First-principles data

Crystal & Symmetry & Case & Functional & Volume [Å³ per atom] & experiment \\
\hline
1T-palladium ditelluride & - & -1% biaxial strain in the (0001) plane & PET-OMAD-S (machine-learned potential) & 23.6 & unstrained PdTe2 (P-3m1): volume = 23.90 Å³/atom (113 K, diffraction) \\
AlB3N3P & #156 & - & DFT-LDA & 8.2 & - \\
ThPtSn & F-43m & - & r2SCAN meta-GGA & 26.2 & - \\
CsCl-type YRh & - & - & DFT (PBEsol) & 19.3 & volume = 19.77 Å³/atom (diffraction) \\
Sc3In2N5 & R-3m & +1.5% biaxial strain in the (0001) plane & DFT (PBEsol) & 12.0 & - \\
Ba2ZrPbO6 & #123 & - & SevenNet-l3i5 (machine-learned potential) & 15.9 & - \\
ordered Cd0.5Hg0.5S & #156 & -1% uniaxial strain along [0001] & DFT (PBEsol) & 25.1 & - \\
germanium (Ge) & - & - & DFT (PBE) & 23.9 & volume = 22.64 Å³/atom (298 K, diffraction) \\